[SevenNet-0 (machine-learned potential)] BiAlBr6 [R-3]: mean atomic volume = 32 Å³/atom [experimental value: BiAlBr6 (P-1): volume = 33.22 Å³/atom (diffraction)]
[WC] NaNbO₃ (sodium niobate) [Pm-3m] (remark: doubtful): electron effective mass m* = 0.39 m_0
[LDA] LaLuP₂ [R-3m]: density of states N(E) averaged over approximately E_F ± 0.2 eV = 0.125 states/eV per atom
[r²SCAN] PdNiCuSn [Pmmm], +1.2% [001]/[010] shear strain (remark: without LO-TO splitting): maximum zone-center phonon frequency (no LO-TO splitting) = 226 cm^-1
[HSE] K₂MnGeF₆ [R-3], biaxially strained by +2% in the (0001) plane: mean atomic volume = 16 Å³/atom
[HSE] TiRhAgSn [F-43m]: formation energy = -0.4 eV/atom
[OFR2] Ni₃In [I4/mmm]: mean atomic volume = 12 Å³/atom
[GGA-PBEsol] Hf2TiW3C2 [P3m1]: density of states N(E) averaged over approximately E_F ± 0.2 eV = 0.935 states/eV per atom
[r²SCAN] Al₄SnSb₂Se [I-42m], keeping the Ga₄SnSb₂Se lattice (remark: doubtful): electron effective mass m* = 0.19 m_0
[r2SCAN+D3(BJ)] MgV2O2F8 [C2/m]: mean atomic volume = 14 Å³/atom
[r²SCAN] ordered In₀.₅Ga₀.₅P₀.₇₅As₀.₂₅ [Pm], biaxially strained by +0.75% in the (001) plane: calculated bandgap = 0.6 eV
[GGA-PBEsol] Pb2ZrSnO6 [Pm], -0.75% biaxial strain in the (001) plane: mean atomic volume = 14 Å³/atom
[GGA-PBEsol] Au₆In₅ [C2/m], -3% strain applied along the [100] axis: density of states N(E) averaged over approximately E_F ± 0.4 eV = 0.327 states/eV per atom, total energy per atom referenced to zero strain = 4.082 meV atom⁻¹, σ_uniaxial (tensile > 0) = -2.281 GPa
[GGA-PBEsol] WSO₆ [Cmmm] (remark: doubtful): direction-averaged hole mass m_h (harmonic mean) = 2.497 m_0
[HSE] CaRuPb₂O₆ [R3], R3-type order, 43% pairs of dissimilar atoms: magnetic moment = 0.2 μB/atom
[GGA-PBEsol] SrAuO₂ [C2/m], -1.5% strain applied along the [010] axis: calculated bandgap = 1.4 eV
[r²SCAN] ordered Sn₀.₅Si₀.₅O₂ [R3m] (remark: doubtful: the cells may differ in a second way, such as a distortion that only some of them made, so their differences needn't come from the stated change): mean atomic volume = 18 Å³/atom
[r²SCAN] Mg2MnN3 [P-1] (remark: doubtful): electron effective mass m* = 3.83 m_0
[GGA-PBEsol] Fe₄Co₃Ni [I4/mmm]: magnetic moment = 2.1 μB/atom
[r²SCAN] Y₂SbTe [Fd-3m] (remark: doubtful: it includes the strain energy of another functional's geometry): formation energy = -1.5 eV/atom
[r²SCAN] AgRhGeS₄ [Imma]: strong optical absorption onset E_onset at 10 μm⁻¹ = 1.714 eV, optical reflectivity at a wavelength of 589 nm = 38.19 %, n at 589 nm = 3.973, optical constant k at λ = 589 nm = 0.990, n at 193 nm = 2.092, optical constant k at λ = 193 nm = 1.766
[GFN1-xTB (tight binding)] In₇PAs₄Sb₂ [R3m]: mean atomic volume = 30 Å³/atom
[r²SCAN] MnRuRhGa [R3m], at p = 6 GPa: mean atomic volume = 13 Å³/atom
[GGA-PBEsol] ordered In₀.₂₅Al₀.₇₅As₀.₂₅Sb₀.₇₅ [Amm2]: electron effective mass m* = 0.05 m_0